Crystal; Symmetry; System; lab value; Functional; Calculated band gap E_g [eV]
rhombohedral Al3PdHf2; No. 166; in the Hf2NiAl3 lattice; -; hybrid DFT (HSE06); 0.00
orthorhombic PdTe2; No. 58; -; PdTe2 (P-3m1): band gap 0 eV (a metal, no gap); optB88-vdW; 0.00
trigonal Al3GaSc2N6; No. 156; -; -; DD-RSH-CAM; 2.73
monoclinic Al4Pt4RhIr; No. 12; -; -; DFT (PBEsol); 0.00
AgGaSe2; R-3m; on the lattice of AgAlSe2; unstrained AgGaSe2 (chalcopyrite, I-42d): band gap 1.83 eV (300 K); hybrid DFT (HSE06); 0.87
tetragonal AlInCuLiS4; No. 82; -; -; hybrid DFT (HSE06); 2.83
tetragonal Mo5Lu; No. 123; -; -; HSE12+SOC; 0.00
trigonal Co9MoV2; No. 164; -; -; optB86b-vdW; 0.00
monoclinic Nb2TaTe6H3; No. 8; -; -; DFT-LDA; 0.82
trigonal BiCdRbF6; No. 149; in the RbHgBiF6 lattice; -; r²SCAN0; 6.91
SrPd2Zn; R-3m; -; -; hybrid DFT (HSE06); 0.00
tetragonal Mo5Nb2Hf; No. 139; -; -; r²SCAN+SOC; 0.00
orthorhombic In3Zn3La3EuCa2; No. 44; -; -; hybrid DFT (HSE06); 0.00
monoclinic Si2S3O; No. 5; -; -; hybrid DFT (HSE06); 4.51
orthorhombic Pb3Ge5; No. 38; +2.25% isotropic strain within the (010) plane; -; hybrid DFT (HSE06); 0.00
tetragonal AuPdSrSi2; No. 119; -; -; DFT (PBEsol); 0.00
t-VLaO4; -; 1.5 GPa; VLaO4 (monoclinic monazite, P21/c) at ambient pressure: band gap 3.4 eV (powder, 300 K, diffuse reflectance); SCAN; 3.46
CdAl4Sb4Te; R3m; -; -; hybrid DFT (HSE06); 1.82
HgPb3S2Te2; Cm; -; -; hybrid DFT (HSE06); 0.60
triclinic ZnC4H4Se3S; No. 1; -; -; DD-PBE0; 3.53
zinc-blende AlN; -; +2% biaxial strain in (001), no Poisson relaxation; unstrained AlN (zincblende, F-43m): band gap 5.4 eV (0 K); hybrid DFT (HSE06); 4.47
NbPtSi; P63mc; -; -; HSE12; 0.00
hexagonal SnInSb; No. 186; +2.4% strain along the [0001] axis, no transverse cell relaxation; -; DFT (r2SCAN); 0.00
Ba2HfZrO6; Fm-3m; -1% biaxial strain in the (001) plane; -; hybrid DFT (HSE06); 4.91